When LaGa2AlN4 (P3121) is calculated with HSE, the calculated E_gap is 3.0 eV.

When Y2Os3Cu (R-3m) is calculated with r²SCAN, the net magnetic moment μ is 0.0 μB/atom.

When K2AlOHF5 (No. 3) is calculated with r²SCAN, the compression modulus is 27 GPa.

When AcZrNbO6 (Pna21) is calculated with PBE0, the calculated E_gap is 5.7 eV.

When MnPtO4 (No. 18) is calculated with r2SCAN+U, the density is 8.69 g/cc and the formation energy with respect to competing phases is 9 meV atom⁻¹.

We ran r2SCAN+rVV10 on BaZn2Se3 (Pmn21) and found that its compression modulus is 48 GPa.

When BaNi2P8 (No. 139) is calculated with r²SCAN, the volume per atom is 19 A^3/atom.

When the (0001) surface of BaS2 (P63/mmc) is calculated with r2SCAN+rVV10, the surface energy per unit area is 0.1 J/m².

When Zr7Fe22 (No. 225) is calculated with r²SCAN, the net magnetic moment μ is 1.6 μB/atom.

When Ag3NiCoMnO6 (C2) (temperature: 300) is calculated with r2SCAN+U, the 4-phonon to total scattering rate ratio τ_4ph⁻¹/τ_tot⁻¹ for heat-carrying modes (phonon BTE, r2SCAN+U, 300 K) is 15.7 % and the mean free path at which the normalized cumulative κph reaches 0.5 at 300 K in r²SCAN+U BTE calculations is 58.8 nm.

We ran r2SCAN+rVV10 on MgAl2GeAs4 (I-4) and found that its calculated E_gap is 0.9 eV.

When Na3BiSe3 (No. 198) is calculated with r2SCAN+rVV10, the net magnetic moment μ is 0.0 μB/atom.

We ran r²SCAN on GeO2 (No. 162) and found that its density is 6.34 g/cc, its formation energy with respect to competing phases is 125 meV atom⁻¹ and its E_coh per atom is 4.88 eV atom⁻¹. Measurements on GeO2 (phase not stated) find a cohesive energy of 5.01 eV per atom (heats of formation). Measurements on GeO2 (tetragonal, P42/mnm) find a density of 6.24 g/cm³.

When BaIr2B2 (No. 70) is calculated with r²SCAN, the compression modulus is 164 GPa.

When Mn6TeO12 (No. 148) is calculated with HSE, the calculated E_gap is 3.3 eV.

When Mg8Ni3Mn2O13 (No. 8) is calculated with r2SCAN+U (remark: the magnetic order is undecided), the maximum local magnetic moment is 4.18 Bohr magnetons, the saturation magnetization is 0.09 T and the min(E_non-FM) − EFM is -34 meV per magnetic atom.

We ran r2SCAN+U on BaCoTeO6 (No. 149) and found that its heat of formation is -1.7 eV atom⁻¹.

When calcite-type FeBO3 (temperature: 300) is calculated with HSE (remark: without scattering by spins), the lattice thermal conductivity along the most conductive direction at 300 K from the Boltzmann transport equation with HSE06 is 14.95 W/m-K, the Tr(κL)/3 of the isotope-pure crystal at 300 K from the phonon Boltzmann equation with HSE06 is 14.82 W/m-K, the lattice contribution to the a-axis thermal conductivity at 300 K (HSE06 + BTE) is 14.95 W/m-K, the HSE06-BTE κl ∥ b at 300 K is 14.95 W/m-K and the HSE06 κph(300 K) along the crystallographic c axis from the Peierls–Boltzmann equation is 13.90 W/m-K.

When PdPo7O16 (No. 5) is calculated with r²SCAN, the heat of formation is -1.0 eV atom⁻¹.

We ran r²SCAN on PaC (No. 194) and found that its volume per atom is 16 A^3/atom.

When TiWMoO8 (P21) is calculated with r²SCAN, the r2SCAN high-frequency relative permittivity is 6.01.

We ran r²SCAN on the (100) surface of Zn2SnON2 (No. 119) and found that its surface energy per unit area is 1.6 J/m².

When TiSnO3 (No. 160) is calculated with r2SCANh (remark: without LO-TO splitting), the top zone-centre optical mode is 627 cm⁻¹. Experimentally, TiSnO3 (R-3) has a highest zone-centre phonon of 706 cm⁻¹ (powder, 300 K, Raman).

When HfIr3H (Pm-3m) is calculated with r²SCAN, the density is 19.78 g/cc, the formation energy with respect to competing phases is 44 meV atom⁻¹, the E_coh per atom is 6.65 eV atom⁻¹ and the DOS(EF) is 0.24 per eV per atom.

We ran r²SCAN on Sc2RuSn (No. 216) and found that its heat of formation is -0.5 eV atom⁻¹.

We ran r²SCAN on the (111) surface of gamma-Bi2MoO6 and found that its surface energy per unit area is 0.6 J/m².

We ran G₀W₀@r2SCAN, with spin-orbit coupling where it matters, averaged at 300 K, over all directions on 2H-LiNbSe2 (No. 194) and found that its ⟨me*⟩ (G₀W₀) is 0.58 mₑ.

When Mo7Re4RuAl2 (No. 123) (spin-orbit: if heavy) is calculated with the bands' velocities (r2SCAN, with PBEsol's spin-orbit correction), the Drude plasma energy at the r2SCAN level, with any correction for the spin-orbit interaction is 3.54 eV.

We ran r²SCAN on AlB2-type VB2 (No. 191) and found that its orientationally averaged coefficient of linear thermal expansion αL at 300 K from fully quasiharmonic r²SCAN calculations is 6.1 ×10⁻⁶ K⁻¹ and its percentage of the positive CTE contribution offset by negative-Grüneisen modes at 300 K (r2SCAN) is 0.00 %. As measured, it has a linear thermal expansion coefficient of 7.6 10⁻⁶/K.

We ran linear response in r2SCAN on TaNiPt2 (I4/mmm) and found that its e-ph coupling parameter λ from the r²SCAN meta-GGA is 0.18.

We ran HSE on CaAs2O6 (No. 162) and found that its calculated E_gap is 5.7 eV.

When GaAl7Te12 (Pm) is calculated with r2SCAN+rVV10 with independent particles and HSE06's gap, at long wavelengths, the independent-particle birefringence Δn in the long-wavelength limit is 0.087 and the index of refraction n(λ → ∞) at the independent-particle level is 2.73.